{"compound": "SrCo₂NbN₃", "space_group": "P1", "method": "r²SCAN", "volume [Å^3/atom]": 12.7}
{"compound": "LaThCo₂Ni₈", "space_group": "P6/mmm", "method": "GGA-PBEsol", "volume [Å^3/atom]": 13.5}
{"compound": "K₂Cu₄Co₂S₅", "space_group": "I4/mmm", "method": "GGA-PBEsol", "volume [Å^3/atom]": 16.6}
{"compound": "Fe₁₁O₁₆", "space_group": "Imma", "method": "r²SCAN+U", "volume [Å^3/atom]": 11.0}
{"compound": "HgGe₂Bi₂", "space_group": "P3̄m1", "method": "r²SCAN+rVV10", "volume [Å^3/atom]": 32.5}
{"compound": "FeRhIn₆", "space_group": "Pmn2₁", "method": "r²SCAN", "volume [Å^3/atom]": 21.9}
{"compound": "SrLaAl", "space_group": "P4̄m2", "method": "r²SCAN", "volume [Å^3/atom]": 39.0}
{"compound": "Nb₇Ge₃", "space_group": "P2₁/m", "method": "r²SCAN", "volume [Å^3/atom]": 17.2}
{"compound": "PdIn₂GeTe₅", "space_group": "P3̄m1", "method": "r²SCAN+rVV10", "volume [Å^3/atom]": 29.8}
{"compound": "TaRh₃Ge₃", "space_group": "Pmc2₁", "system": "NM calculation", "method": "r²SCAN", "volume [Å^3/atom]": 15.5}
{"compound": "ZrNb₂O₅", "space_group": "P1̄", "method": "r²SCAN", "volume [Å^3/atom]": 13.6}
{"compound": "Mg₂Si₂Te₅S", "space_group": "P2", "method": "r²SCAN+rVV10", "volume [Å^3/atom]": 32.4}
{"compound": "HgTeS₃", "space_group": "Cc", "method": "r²SCAN", "volume [Å^3/atom]": 28.5}
{"compound": "LaNbSn2", "space_group": "I41/amd", "method": "r²SCAN", "volume [Å^3/atom]": 27.3}
{"compound": "Ba₃NiPd₅", "space_group": "Cm", "method": "r²SCAN", "volume [Å^3/atom]": 20.9}
{"compound": "MgGeBi₂", "space_group": "R3̄m", "method": "r²SCAN+rVV10", "volume [Å^3/atom]": 29.3}
{"compound": "CaTh₂Sc", "space_group": "P4/mmm", "method": "r²SCAN", "volume [Å^3/atom]": 32.1}
{"compound": "AlGe₃N₅", "space_group": "Pna2₁", "method": "r²SCAN", "volume [Å^3/atom]": 12.1}
{"compound": "YRhH₆", "space_group": "R3̄m", "method": "r²SCAN", "volume [Å^3/atom]": 8.4}
{"compound": "Zr3O", "space_group": "P6222", "expt.": "Zr3O (R-3c): volume = 17.83 Å³/atom (diffraction)", "method": "r²SCAN", "volume [Å^3/atom]": 18.0}
{"compound": "PbMg2O4", "space_group": "Pmma", "method": "r²SCAN", "volume [Å^3/atom]": 12.0}
{"compound": "Mn2Fe3F13", "space_group": "Cmmm", "method": "r²SCAN+U", "volume [Å^3/atom]": 13.4}
{"compound": "LaCu₂O₄", "space_group": "C2/c", "method": "r²SCAN+U", "volume [Å^3/atom]": 12.1}
{"compound": "TiFe4Be8", "space_group": "I4/mmm", "method": "r²SCAN", "volume [Å^3/atom]": 9.5}